DFT results

[SevenNet-l3i5 (machine-learned potential)] SrSnF6 (#149): bulk modulus K = 25 GPa
[OFR2] B2 TiRu (Pm-3m), -4.5% uniaxial strain along [111]: V/N = 14.0 Å³/atom; vs experimental value: unstrained TiRu (Pm-3m): volume 14.42 Å³/atom (diffraction)
[r²SCAN+D3(BJ)] Ga2SeS (#160), +2% biaxial strain in (0001), no Poisson relaxation: calculated E_gap = 1.38 eV
[GGA-PBEsol] Ba7SrSi16 (Pm) (remark: doubtful): static dielectric constant κ = 20.5
[r²SCAN] Zr2InAl (P4/mmm), +1% biaxial strain in the (100) plane: density of states within about 0.2 eV of the Fermi energy = 0.640 states/eV per atom, mean Fermi velocity ⟨v_F⟩ = 4.226 10⁵ m/s, strain energy = 2.816 meV per atom, mean in-plane stress (negative in compression) = 2.080 GPa
[GW (G0W0@PBEsol)] YSc2GaN4 (#6): calculated E_g (direct) = 2.513 eV
[HSE] Ti2NiAg (Fm-3m): calculated E_gap = 0.00 eV
[r²SCAN] Pb4MgS3Se2 (#107): calculated E_g (direct) = 1.035 eV
[HISS] PdIn2 (#225): density of states within about 0.2 eV of the Fermi energy = 0.312 states/eV per atom, mean Fermi velocity ⟨v_F⟩ = 14.24 10⁵ m/s, Voigt–Reuss–Hill shear modulus = 27.53 GPa, modulus of elasticity (Hill average) = 75.00 GPa, single-crystal elastic constant C11 = 125.2 GPa, single-crystal elastic constant C12 = 73.28 GPa
[r²SCAN] NiCu2Sn2 (#187), +2.4% [1-100]/[0001] shear strain: average nearest-neighbor distance = 2.507 Å, smallest first-neighbour distance of copper = 2.518 Å, maximum first-shell bond length around copper = 2.816 Å
[GFN1-xTB (tight binding)] Ga2Al2P3As (#160): V/N = 22.0 Å³/atom
[DFT-LDA] Sc4AgAl3 (#47): V/N = 18.4 Å³/atom